compound, space group, case, method, remark, result, observed
Mn3Co4Ge, P4/mmm, -, r2SCAN, -, magnetization M 1.63 μ_B/atom, -
MgZr2, No. 166, (0001) facet, r2SCAN, "on the Zr side of (0001), nearest to Zr", "Ea(H2(g) dissociative adsorption, r2SCAN) 0.019 eV", -
C4O2S4, P21/c, interstitial Cd, the study of a defect in DD-RSH-CAM (with r2SCAN+rVV10's lattice and size correction), -, EC − ED (DD-RSH-CAM) 2.88 eV; depth of the deepest CTL from the closest band edge (DD-RSH-CAM functional) 1.92 eV, -
CuHg2GaSe4, No. 121, -, PBEsol, -, magnetization M 0.00 μ_B/atom, -
VSbO4, No. 60, -, r2SCAN, -, electronic contribution to the dielectric constant from r2SCAN 5.29, -
Ca3Bi2O7, No. 36, (310) facet, r2SCAN+rVV10, perhaps lowered by a distortion, γ_surf 0.87 J/m^2, -
Ge3As2Te6, No. 166, -, rev-vdW-DF2, -, volume 27.4 A^3/atom, -
Al2SeO6, No. 136, -, HSEsol, -, computed lowest direct bandgap 3.93 eV; crystal density 4.89 g/cm³; ΔE vs. competing phases 22 meV per atom, -
ThIr3, No. 166, (01-15) facet, r2SCAN, -, γ_surf 2.13 J/m^2, -
Rh3Sn, No. 194, -, r2SCAN, -, ΔEf -0.27 eV per atom, -
ErPt2Si2, No. 139, -, r2SCAN, -, crystal density 12.08 g/cm³; ΔE vs. competing phases 67 meV per atom; Fermi-level density of states 0.52 per eV per atom, -
Ba16Hf7GeO32, No. 123, -, r2SCAN, -, volume 16.5 A^3/atom, -
Gd2SnI2, No. 164, (0001) facet, r2SCAN+rVV10, -, ionization potential 4.38 eV, -
La6CoPb2, No. 38, -, r2SCAN, -, volume 31.9 A^3/atom, -
Hf5ZrN6, P-3m1, -, r2SCAN, -, crystal density 12.50 g/cm³; ΔE vs. competing phases 139 meV per atom; atomisation energy per atom 7.32 eV per atom; Fermi-level density of states 0.30 per eV per atom, -
ScSeS, C2/m, (201) surface, r2SCAN+rVV10, -, depth of the valence band maximum below the vacuum level in semilocal DFT 6.86 eV; electron affinity χ from a semilocal functional 5.66 eV, -
rocksalt CaTe, -, -, r2SCAN+rVV10, -, ΔEf -1.93 eV per atom, "formation enthalpy -263.6 kJ/mol (B1, 298.15 K)"
Cu17Ag23, No. 1, -, RPBE, −0.15 eV on another face, E_ads of COOH (RPBE) -0.42 eV, -
Chevrel Mo3Se4, -, -, r2SCAN+rVV10, -, shear modulus 20 GPa; Young's modulus 53 GPa, -
Cs4TlBi3, No. 14, -, r2SCAN+rVV10, -, shear modulus 7 GPa; Young's modulus 17 GPa, -
Tl3GdI6, No. 14, -, "PBEsol ΔSCF, scaled to measurement", -, estimated lowest 4f→5d absorption energy of Ce³⁺ 3.27 eV, -
Zr2TiN, No. 71, (011) facet, r2SCAN, -, workfunction 3.62 eV, -
CaInBr3, No. 63, -, "r2SCAN+U, scaled to measurement", -, r²SCAN+U emission energy Eem of Mn²⁺ 2.01 eV, -
Sc10Ga3Sb3, No. 189, (10-12) facet, r2SCAN+rVV10, -, γ_surf 1.35 J/m^2, -